First-principles data

We ran mBEEF on Ni2CuAl [P4/mmm] and found that its density of states within about 0.2 eV of the Fermi energy is 0.241 states/eV per atom and its mean carrier speed at the Fermi energy is 4.825 10⁵ m/s.

We ran DFT (PBEsol) on Fe₃Co₄Pd [Pm] (-1.5% biaxial strain in the (001) plane) and found that its volume is 11.3 Å3/atom.

We ran r2SCAN meta-GGA on TaNbMn [Imma] (remark: doubtful: it includes the strain energy of another functional's geometry) and found that its ΔEf is 0.09 eV per atom.

We ran HSEsol on C2N4O4Te3 [C2/c] (+2% uniaxial strain along [100]) and found that its calculated direct band gap is 1.290 eV.

We ran HSE06 hybrid DFT on Zn₃HfRh₈ [P3m1] and found that its volume is 15.2 Å3/atom.

When Nb3NiO8 [Cm] is calculated with r2SCAN meta-GGA, the volume is 13.1 Å3/atom.

We ran RPA@r²SCAN on NiAs-type PtSn [P6₃/mmc] and found that its ΔEf is -0.62 eV per atom. Experimentally, it has a formation enthalpy of -117 kJ/mol (NiAs type, 298 K).

We ran r2SCAN meta-GGA on LiNbO₃ [P4mm] and found that its calculated direct band gap is 3.112 eV. As measured, LiNbO3 (R3c) has a smallest direct gap of 3.8 eV (single crystal, optical absorption).

We ran HSE06 hybrid DFT on Ni₅Ag₂Sb [I4/mmm] and found that its wavenumber of the lowest-lying optical phonon at the Brillouin zone centre (negative if imaginary) is 91.78 cm⁻¹.

We ran PBEsol+SOC on B20 PtAl [P213] (-2.4% uniaxial strain along [001]) and found that its density of states within about 0.2 eV of the Fermi energy is 0.193 states/eV per atom, its strain energy is 6.229 meV/atom and its longitudinal stress in uniaxial tension (+) or compression (−) is -5.846 GPa.

We ran PET-MAD-S 1.6 (machine-learned potential) on In₅GaAl₂N₄As₄ [Pm] and found that its Hill-averaged shear modulus GH is 39.10 GPa, its aggregate Young's modulus Y (VRH) is 102.1 GPa, its Poisson's ratio (Voigt–Reuss–Hill average) is 0.306, its empirically estimated Vickers hardness is 5.904 GPa, its longitudinal sound speed in the polycrystalline material is 4.993 km/s and its transverse elastic wave velocity in the polycrystal is 2.640 km/s.

When Sb2AsS2 [C2/m] (+3% biaxial strain in the (100) plane) is calculated with rVV10, the volume is 26.7 Å3/atom. Experiment gives unstrained Sb2AsS2 (C2/m) a volume of 24.04 Å³/atom (diffraction).

We ran rev-vdW-DF2 on Sc3TeS2 [P-3m1] (-0.75% biaxial strain in the (0001) plane) and found that its volume is 22.0 Å3/atom.

We ran HSE06 hybrid DFT on GaAl4P2As3 [R3m] and found that its calculated bandgap is 1.95 eV.

We ran DFT-LDA on FeNi₂ [Pnma] and found that its total magnetic moment per atom is 1.30 μB/atom. As measured, FeNi2 (alloy, Fm-3m) has a saturation moment per atom of 1.444 μB (2 K, SQUID).

When BaMnAs [P4/nmm] (at 4.5 GPa) is calculated with DFT (PBEsol), the total magnetic moment per atom is 0.63 μB/atom.

When Ag₂CaCl₄ [C2/m] (on the lattice of Ag2CaBr4) is calculated with GFN1-xTB (tight binding), the Hill-averaged shear modulus GH is 6.98 GPa, the aggregate Young's modulus Y (VRH) is 16.60 GPa, the Poisson's ratio (Voigt–Reuss–Hill average) is 0.189, the longitudinal sound speed in the polycrystalline material is 2.371 km/s and the transverse elastic wave velocity in the polycrystal is 1.469 km/s.

We ran HSE06 hybrid DFT on ZrTa₃O₆ [R3̄] and found that its volume is 13.9 Å3/atom.

When LaFeO₃ [Imma] (-0.8% biaxial strain in the (001) plane) is calculated with PBEsol+DMFT, the long-time d-shell moment in the paramagnet (maximum over sites) is 4.631 μB and the maximum instantaneous local moment of a d shell is 4.664 μB.

When Nb₂NiAl₃ [R3̄m] is calculated with DFT (PBEsol) (remark: without LO-TO splitting), the ω_max(Γ) is 538 cm⁻¹.

When CaIrRhO₆ [P3̄1m] is calculated with SevenNet-l3i5 (machine-learned potential), the wavenumber of the lowest-lying optical phonon at the Brillouin zone centre (negative if imaginary) is 51.72 cm⁻¹.

We ran DFT (PBEsol) on Fe5Te8 [C2/m] (on the lattice of V5Te8) (remark: doubtful) and found that its density of states within about 0.4 eV of the Fermi energy is 1.017 states/eV per atom.

We ran r²SCAN+rVV10 on O [Cmcm] and found that its median optical excitation energy is 2.343 eV.

When Ba₂PbTe₃ [P3̄m1] (+2% biaxial strain in the (0001) plane) is calculated with r2SCAN meta-GGA, the volume is 41.7 Å3/atom.

When BeHg3S4 [P-43m] (at 2 GPa) is calculated with rSCAN, the direction-averaged hole mass mh (harmonic mean) is 0.854 m0 and the median optical excitation energy is 4.954 eV.

We ran PET-OMat-S (machine-learned potential) on Ni₆PtPd [Fm3̄m] (remark: without LO-TO splitting) and found that its ω_max(Γ) is 281 cm⁻¹.

We ran rVV10 on AlB₅N₄P₂ [P6̄m2] and found that its volume is 12.4 Å3/atom.

When Zr6SiAs2 [P-62m] (on the lattice of Zr6SiSb2) is calculated with r²SCAN+D3(BJ)+SOC, the density of states within about 0.2 eV of the Fermi energy is 0.363 states/eV per atom.

When RuIrO₄ [Pmn2₁] (-1.2% biaxial strain in the (001) plane) is calculated with DFT (PBEsol), the volume is 10.4 Å3/atom.

When BaAu₃Ni₂ [P6/mmm] is calculated with r2SCAN meta-GGA, the density of states within about 0.2 eV of the Fermi energy is 0.584 states/eV per atom, the Hill-averaged shear modulus GH is 40.38 GPa, the aggregate Young's modulus Y (VRH) is 107.7 GPa, the stiffness matrix element C11 is 139.1 GPa, the stiffness matrix element C12 is 77.95 GPa and the stiffness matrix element C13 is 91.58 GPa.

We ran EV93 on scheelite LuVO₄ and found that its direction-averaged hole mass mh (harmonic mean) is 2.256 m0.

We ran r2SCAN meta-GGA on Nb₃Pt₄ [I4/mmm] and found that its volume is 16.6 Å3/atom.